DFT results

| compound | symmetry | theory | remark | result | observed |
|---|---|---|---|---|---|
| Ba2Sr3Pd | Immm | DFT-r2SCAN | metallic, and in good metals electrons carry most of the heat | bulk over shear modulus 1.60; longitudinal sound speed 2.62 km/s; transverse sound speed 1.53 km/s; mean sound speed 1.70 km/s; Debye temperature 136 K; minimum lattice thermal conductivity 0.23 W/(m K) | - |
| C1 Se1 Zr2 | No. 166 | DFT-r2SCAN | - | wavelength (dip in reflectance) 430 nm; reflectance (dip in reflectance) 33 % | - |
| Mn1 O12 P3 Ti2 | No. 167 | r2SCAN+U | - | shear modulus 61.9 GPa; Young's modulus 162 GPa; Poisson ratio 0.31; density 3.22 g/cm³; hydrostatic bulk modulus 140 GPa; universal anisotropy index 0.05 | - |
| La2 Ni4 P1 Sb3 | No. 115 | DFT-r2SCAN | - | electrons per atom (filled shells, La 5d) 2.3; band centre from the Fermi level (filled shells, La 5d) -2.94 eV; electrons per atom (filled shells, La 4f) 0.2; band centre from the Fermi level (filled shells, La 4f) -1.86 eV; electrons per atom (filled shells, Ni 3d) 8.9; band centre from the Fermi level (filled shells, Ni 3d) -1.97 eV | - |
| As2 Ba6 S1 Se1 | No. 14 | r2SCAN+rVV10 | - | electrons outside the atoms per formula unit 0.26 | - |
| Mo15 W1 | No. 65 | DFT-r2SCAN | - | electrons per atom (filled shells, W 5d) 4.8; band centre from the Fermi level (filled shells, W 5d) -3.05 eV; electrons per atom (filled shells, Mo 4d) 5.1; band centre from the Fermi level (filled shells, Mo 4d) -2.96 eV | - |
| Au1 Ba2 Ga3 Pd4 | No. 115 | DFT-r2SCAN | - | field gradient Vzz (Ba) 0.40 ×10²¹ V/m²; field gradient's asymmetry (Ba) 0.61; quadrupole coupling size (Ba) 2.28 MHz; highest NQR line (Ba) 1.21 MHz | - |
| Al1 Pt2 Sb1 Zr2 | No. 122 | r2SCAN+SOC | - | valence spin splitting 15 meV; conduction spin splitting 23 meV; conduction spin splitting coefficient α 0.29 eV Å | - |
| B2 Mn1 Rh5 | No. 71 | DFT-r2SCAN | - | energy of formation -0.33 eV per atom | - |
| KSeH | P21/m | r2SCAN+SOC | - | valence spin splitting 0.00 meV; valence spin splitting coefficient α 0.00 eV Å; conduction spin splitting 0.00 meV; conduction spin splitting coefficient α 0.00 eV Å | - |
| Cs1 H2 In1 O8 P2 | No. 2 | DFT-r2SCAN | - | distance to the next valence band 0.00 eV | - |
| C10H10Br2Cl4N2O2U | No. 12 | r2SCAN+SOC | - | r2SCAN gap with the coupling 2.48 eV | - |
| Br6 Cl2 Ga2 Mn1 | No. 12 | r2SCAN+U+rVV10 | - | electron density of states mass 0.53 m_e; effective density of conduction states at 300 K 9.6e+18 per cm³; distance to the next conduction band of its spin 0.43 eV; hole mass 7.5 m_e; hole density of states mass 5.5 m_e; effective density of valence states at 300 K 3.2e+20 per cm³ | - |
| Br1 Cs2 I5 Zr1 | No. 107 | r2SCAN+SOC | - | r2SCAN gap with the coupling 1.76 eV | - |
| Ag1 Ca5 | No. 12 | DFT-r2SCAN | - | field gradient Vzz (Ag) -7.17 ×10²¹ V/m²; field gradient's asymmetry (Ag) 0.09 | - |
| Ba1 Nb2 O4 | No. 57 | DFT-r2SCAN | - | mean Bader basin volume (Ba) 25.8 Å³; mean Bader basin volume (Nb) 11.5 Å³; mean Bader basin volume (O) 12.8 Å³ | - |
| α-KHF2 | No. 140 | DFT-r2SCAN | - | mean Bader basin volume (K) 18.6 Å³; mean Bader basin volume (H) 0.9 Å³; mean Bader basin volume (F) 16.8 Å³ | - |
| C12H14Cl2N2O2 | No. 15 | r2SCAN+rVV10 shifted to the HSE06 gap | - | refractive index at long wavelengths 1.71; electronic permittivity 2.92; refractive index at 589 nm 1.74; birefringence at long wavelengths 0.261; birefringence at 589 nm 0.292; Abbe number 32 | - |
| Fe4 Hf1 Ti5 | No. 123 | DFT-r2SCAN | - | interband ε2 (0.5 eV) 53; interband ε2 (0.75 eV) 35; interband ε2 (1 eV) 31; interband ε2 (1.25 eV) 27; interband ε2 (1.5 eV) 26; interband ε2 (2 eV) 33 | - |
| Cl5 Cs1 U1 | No. 15 | r2SCAN+U | - | largest spin moment within a sphere 1.87 μB; mean spin splitting in the top 1 eV of filled states 0.007 eV; mean spin splitting in the bottom 1 eV of empty states 0.008 eV; best other order less best altermagnet 0.0 meV per magnetic atom | - |
| Li2CdCoF6 | R3 | r2SCAN+U | - | mean spins with what they induce (Co) 3 μB | - |
| SrPtZn4 | P-6m2 | DFT-r2SCAN | - | plasma frequency 5.58 eV; rms Fermi velocity 6.58 ×10⁵ m/s; resistivity times mean free path 11.7 ×10⁻¹⁶ Ω m²; lowest plasma frequency 4.75 eV; highest plasma frequency 6.96 eV; resistivity times mean free path along best axis 7.95 ×10⁻¹⁶ Ω m² | - |
| Mo1 Pt4 Rh2 | No. 12 | DFT-r2SCAN | - | nearest neighbours (Rh–Rh) 2.66 Å; nearest neighbours (Rh–Pt) 2.67 Å; nearest neighbours (Mo–Rh) 2.71 Å; nearest neighbours (Pt–Pt) 2.72 Å | - |
| Ba4TiIrO8 | Cmmm | DFT-r2SCAN | - | electrons per atom (filled shells, Ba 5p) 5.9; band centre from the valence band top (filled shells, Ba 5p) -11.98 eV; electrons per atom (filled shells, Ti 3d) 2.0; band centre from the valence band top (filled shells, Ti 3d) -4.07 eV; electrons per atom (filled shells, Ir 5d) 6.7; band centre from the valence band top (filled shells, Ir 5d) -3.59 eV | - |
| Al1 Po1 Si1 | No. 166 | r2SCAN+rVV10 shifted to the HSE06 gap | - | refractive index at 589 nm (across c) 3.65; refractive index at 589 nm (along c) 3.43 | - |
| Bi1 Cl8 K1 Zn2 | No. 148 | r2SCAN+rVV10 | - | mean Bader charge (K) 0.91 e; mean Bader charge (Bi) 1.79 e; mean Bader charge (Zn) 1.17 e; mean Bader charge (Cl) -0.63 e | - |
| As2 Br1 La5 O10 | No. 12 | DFT-r2SCAN | - | electron mass (at 4° from the normal to the ab plane) 0.91 m_e; electron mass (along b) 1.1 m_e; electron mass (at 4° from a) 1.3 m_e | - |
| Br3 Cs1 Cu2 | No. 63 | r2SCAN+SOC | - | r2SCAN gap with the coupling 1.92 eV | optical gap 3.89 eV (powder, photoluminescence excitation peak at room temperature) |
| Ba2 Cu1 Sb2 | No. 12 | r2SCAN+rVV10 | - | elastic constant (C44) 27.8 GPa; elastic constant (C55) 30.3 GPa; elastic constant (C66) 19.2 GPa; elastic constant (C15) -5.2 GPa; elastic constant (C25) 1.4 GPa; elastic constant (C35) -1.9 GPa | - |
| Ta4 W1 | No. 87 | DFT-r2SCAN | - | states at the Fermi level per eV per atom of its element (Ta 5d) 0.93; states at the Fermi level per eV per atom of its element (W 5d) 0.52 | - |
| F6 Pt1 Zn1 | No. 163 | DFT-r2SCAN | - | mean electron mass 1.90 electron masses | - |
| Al3 Au6 Eu2 | No. 167 | DFT-r2SCAN | - | quadrupole coupling size (Al) 4.75 MHz; highest NQR line (Al) 1.35 MHz | - |